First-principles data

1. Li2BiNbO6 (Amm2), +3% [010] uniaxial strain, lateral dimensions fixed: GGA-PBE mean NN distance 1.943 Å, minimum first-shell distance around Nb 1.793 Å, first-shell Nb bond distance (max.) 2.007 Å
2. PtTe (R-3m), +1% equibiaxial strain in (0001): PBE+D3(BJ) unit cell dimension a 4.002 Å, lattice parameter c 19.33 Å, volumetric mass density 11.99 g/cm³, mean NN distance 2.610 Å, minimum first-shell distance around Te 2.610 Å, first-shell Te bond distance (max.) 2.610 Å; vs experiment: unstrained PtTe (R-3m): a = 3.958, c = 19.819 Å (295 K, powder X-ray diffraction)
3. Ge7Si (R3): LDA unit cell dimension a 9.659 Å, lattice parameter c 5.932 Å, volumetric mass density 5.577 g/cm³, mean NN distance 2.414 Å
4. Ga2PAs (Pmn21), -1% biaxial strain in the (001) plane: GW (G₀W₀@PBE) (remark: doubtful: the k-points may have missed a band edge, or a crossing of bands) theoretical band-gap energy 1.83 eV; vs experiment: unstrained GaP0.5As0.5 (alloy, F-43m): band gap = 2.05 eV
5. InBNSb (P3m1), +2.4% equibiaxial strain in (0001), other strain components zero: PET-MAD-S 1.6 (machine-learned potential) wavenumber of the lowest-lying optical phonon at the Brillouin zone centre (negative if imaginary) 71.31 cm^-1
6. NbWCo6 (P-6m2), -1.2% equibiaxial strain in (0001): GGA-PBE density of electronic states g(E) within roughly 0.2 eV on either side of the Fermi level 0.941 states/eV per atom
7. ScCd (Pm-3m), in the unit cell of ScAg: GGA-PBEsol density of electronic states g(E) within roughly 0.2 eV on either side of the Fermi level 1.071 states/eV per atom, average Fermi velocity 3.221 10⁵ m/s, Voigt–Reuss–Hill shear modulus 43.57 GPa, VRH Young's modulus 115.7 GPa, C11 134.3 GPa, C12 101.1 GPa
8. Pb3Sn5 (C222): LDA (remark: doubtful: it includes the strain energy of another functional's geometry) enthalpy of formation 0.05 eV atom⁻¹
9. Li2BiAsF12 (P-1), +1% uniaxial deformation along [001]: GGA-PBE me* 2.02 m_e
10. MgZn2O3 (P3m1), -1.2% equibiaxial strain in (0001): rigid-ion Morse (force field) atomic volume 11.7 Å^3/atom
11. AuAg2Sb (P-6m2): MACE-MPA-0 (machine-learned potential) enthalpy of formation 0.11 eV atom⁻¹
12. gold: GGA-PBE density of electronic states g(E) within roughly 0.2 eV on either side of the Fermi level 0.282 states/eV per atom, average Fermi velocity 13.45 10⁵ m/s
13. niobium dioxide (I41/amd), -1.5% equibiaxial strain in (001): r²SCAN density of electronic states g(E) within roughly 0.2 eV on either side of the Fermi level 0.216 states/eV per atom, strain energy per atom 12.74 meV per atom, ⟨σ∥⟩ (tension positive) -12.06 GPa
14. SiSn (Pmma): GFN1-xTB (tight binding) wavenumber of the lowest-lying optical phonon at the Brillouin zone centre (negative if imaginary) 15.82 cm^-1
15. HfTaNb2N4 (P3m1): GGA-PBEsol enthalpy of formation -1.42 eV atom⁻¹
16. LaFe3B4O12 (R32), +1.5% biaxial strain in the (0001) plane: GGA-PBEsol (remark: not the ground state; doubtful) me* 5.91 m_e
17. Sr2Pd2In (C2/c), +3% equibiaxial strain in (100): GGA-PBEsol atomic volume 25.7 Å^3/atom; vs experiment: unstrained Sr2Pd2In (C2/c): volume = 25.54 Å³/atom (diffraction)
18. ZnSn5O6 (Cm): GGA-PBE theoretical min. direct gap 1.731 eV
19. Cd4SSeTe2 (Pm), pressurized to 2 GPa: GLLB-SC me* 0.10 m_e
20. PbAl2HfO6 (I-42m): GGA-PBE me* 0.99 m_e
21. wurtzite indium antimonide, -1.5% equibiaxial strain in (0001), other strain components zero: PET-OMAD-S+D3(BJ) (machine-learned potential) wavenumber of the lowest-lying optical phonon at the Brillouin zone centre (negative if imaginary) 26.77 cm^-1
22. AuGaSSe (R3m): SevenNet-l3i5 (machine-learned potential) (remark: without LO-TO splitting) highest Γ-point phonon frequency 203 cm^-1
23. La2FeAlO6 (P4/mmm), pressurized to 5 GPa: BLYP density of electronic states g(E) within roughly 0.2 eV on either side of the Fermi level 0.249 states/eV per atom, spin polarization P close to the Fermi level -57.91 %
24. TaNb2Ru9 (P-3m1), -2.4% equibiaxial strain in (10-10): LDA density of electronic states g(E) within roughly 0.4 eV on either side of the Fermi level 1.058 states/eV per atom
25. silver aluminate (Pna21), +1.2% equibiaxial strain in (010): GGA-PBEsol strain energy per atom 1.453 meV per atom, ⟨σ∥⟩ (tension positive) 1.677 GPa
26. Sc2AlP3 (P-6m2), pressurized to 7.5 GPa: GGA-PBEsol density of electronic states g(E) within roughly 0.2 eV on either side of the Fermi level 0.195 states/eV per atom
27. Pt3PdGe2Si2 (Pm), +0.75% equibiaxial strain in (010): LDA density of electronic states g(E) within roughly 0.2 eV on either side of the Fermi level 0.256 states/eV per atom, strain energy per atom 1.079 meV per atom, ⟨σ∥⟩ (tension positive) 1.617 GPa
28. AuNiSn2 (R3): LDA (remark: doubtful: it includes the strain energy of another functional's geometry) enthalpy of formation -0.20 eV atom⁻¹
29. AgCu7O4 (P2/m): r²SCAN+rVV10 enthalpy of formation -0.48 eV atom⁻¹
30. rock-salt LiBr (Fm-3m): r²SCAN isotropic Poisson ratio (VRH) 0.228, polycrystalline longitudinal sound velocity 3.912 km s⁻¹, shear sound speed (polycrystalline) 2.323 km s⁻¹, elastic Debye temperature θD 278.7 K; vs experiment: Poisson's ratio = 0.256 (298 K, isotropic value quoted from compiled elastic data), longitudinal speed of sound = 3.621 km/s (isotropic speed), transverse speed of sound = 2.059 km/s (rock salt, 300 K, Hill average of single-crystal elastic constants, ultrasonic pulse), Debye temperature = 246.8 K (rock salt, from elastic constants)
31. YSc2GaN4 (Cm), pressurized to 12 GPa: GGA-PBEsol me* 0.27 m_e
32. PtWS4 (P2/m): MS2 density of electronic states g(E) within roughly 0.2 eV on either side of the Fermi level 0.464 states/eV per atom